First-principles data

compound & space group & system & functional & remark & result & measured \\
\hline
protactinium nitride (PaN) & P6$_{3}$/mmc, #194 & - & r2SCAN & - & mean atomic volume 15.3 Å³/atom & - \\
SrFeO2 & P4/mmm & no spin & WC & - & mean atomic volume 12.5 Å³/atom & SrFeO2 (P4/mmm): volume = 13.84 Å³/atom (diffraction) \\
TaNb$_{3}$P$_{4}$ & Pmm2, #25 & biaxially strained by -1.2% in the (010) plane & PBEsol & doubtful: the k-mesh, or the interpolation on it, may be too coarse & near-Fermi-level density of states (DOS, window half-width ≈ 0.2 eV) 0.115 states/eV per atom & - \\
4H-SiC & P63mc & -2.4% biaxial strain in the (0001) plane & EDIP (force field) & - & strain energy 19.72 meV per atom; average of the two in-plane principal stresses (tension taken as positive) -13.07 GPa & - \\